- perovskite strontium ferrate(IV): DFT (PBE) (remark: doubtful: the k-mesh, or the interpolation on it, may be too coarse) net spin moment 0.69 Bohr magnetons per atom [observed: saturation moment per atom = 0.7 μB (in a saturating field, 4 K, pulsed-field magnetization along [111])]
- Cr$_{2}$YRbO$_{6}$ in P4/mmm, AFM, alternating (001) planes: DFT (PBE) net spin moment 0.00 Bohr magnetons per atom
- rutile chromium dioxide, +1.5% axial strain in the [001] direction: DFT (PBEsol) net spin moment 0.67 Bohr magnetons per atom [observed: unstrained CrO2 (rutile, P42/mnm): saturation moment per atom = 0.667 μB]
- MnFe2 in P-3m1, -1.5% biaxial strain in the (0001) plane: DFT-LDA net spin moment 1.58 Bohr magnetons per atom
- Mn$_{3}$Rb$_{2}$O$_{7}$ in P$\bar{4}$2$_{1}$m: PBE+U net spin moment 0.75 Bohr magnetons per atom
- Ru$_{2}$LaLiO$_{6}$ in Imm2: optB88-vdW net spin moment 0.23 Bohr magnetons per atom
- CuNiRh in P3m1: DFT-LDA net spin moment 0.36 Bohr magnetons per atom
- Ni$_{2}$Pt$_{3}$Fe in P2/m: DFT (PBE) net spin moment 0.89 Bohr magnetons per atom
- Fe$_{3}$MnRb$_{4}$F$_{12}$ in Cmmm: r2SCAN meta-GGA net spin moment 0.85 Bohr magnetons per atom
- CoCu$_{2}$Ag in P$\bar{6}$m2, lattice fixed to that of AgCu$_{2}$Al: DFT (PBE) net spin moment 0.43 Bohr magnetons per atom
- VHfS$_{4}$ in P2$_{1}$/m: r2SCAN meta-GGA net spin moment 0.17 Bohr magnetons per atom
- FeCo$_{3}$ in Pm$\bar{3}$m, lattice fixed to that of Pt$_{3}$Fe: DFT (PBE) net spin moment 2.05 Bohr magnetons per atom